First-principles data

We ran r²SCAN+rVV10 on a (20-21)-oriented surface of hexagonal ReB2 and found that its surface energy per unit area is 4.07 J/m².
When a Na(Cd) center in cubic CdZn3Se4 in P-43m, #215 is calculated with r²SCAN, against HSE06's band edges, the acceptor charge transition level referenced to the VBM is 0.34 eV and the deepest defect level measured from the nearest band edge is 0.34 eV.
We ran r2SCAN on tetragonal ScAu4 in I4/m, #87 and found that its shear modulus G is 44 GPa and its elastic modulus is 119 GPa.
We ran PET-MAD, anharmonic (SCPH), on a structure that the potential relaxed and DFT didn't on monoclinic Zr2ON2 in C2/m, #12 (temperature: 300) and found that its lowest static phonon frequency in the supercell at room temperature (SCPH, machine-learned potential) is 47 cm-1, its SCPH static frequency of the lowest cell-doubling phonon at room temperature with an MLIP is 47 cm-1, its anharmonicity measure σ including zero-point motion at room temperature from SCPH with a machine-learned potential is 0.19, its F_vib(300 K, SCPH, MLIP) is 45.1 meV per atom, its onset temperature of phonon stability (SCPH, ML potential) is 0.0 K and its lattice anharmonicity σ at room temperature (SCPH with a machine-learned force field, zero-point effects omitted) is 0.18.
When a (0001)-oriented surface of rhombohedral Ba2AgO2Br in R-3m, #166 is calculated with r²SCAN+rVV10, the surface energy per unit area is 0.59 J/m².
We ran r2SCAN on tetragonal YMg2Ga2 in P4/mmm, #123 and found that its magnetic moment per atom is 0.00 μ_B/atom.
When rhombohedral Na7Lu8AgS16 in R-3m, #166 (non-spin-polarized) is calculated with HSE06, the calculated band gap E_g is 3.23 eV.
When KTlO2 in R-3m (face: (0 0 1)) is calculated with PET-OMat, on slabs that it relaxed and DFT didn't, the weighted surface energy of the Wulff shape (slabs relaxed by MLIP only) is 0.28 J/m², the A_hkl/A_total of the dominant {hkl} form in the Wulff construction (MLIP-only slab relaxation) is 100 %, the flatness of the equilibrium crystal shape from slabs relaxed only with a machine-learned interatomic potential is 1, the Wulff shape elongation (slabs relaxed with an MLIP only) is 1.08, the Wulff shape sphericity from slabs relaxed only with a machine-learned potential is 0.80 and the fraction of the equilibrium crystal shape covered by {001} facets, from slabs relaxed only with a machine-learned potential is 0.0 %.
Experiment gives InP (F-43m) a volume of 25.27 Å³/atom (diffraction). When InP is calculated with HSE06+D3, the average volume per atom is 24.8 A^3/atom.
When the (10-14) surface of Ba2AuO2Br in R-3m is calculated with r²SCAN+rVV10, the VBM depth below vacuum is 4.13 eV.
When MgOs3B4 in Cmcm is calculated with r²SCAN+rVV10, the formation energy per atom is -0.24 eV/atom.
We ran r²SCAN+rVV10 on a (110)-oriented surface of tetragonal Y2SbTe in P4/mmm, #123 and found that its work function φ is 3.24 eV.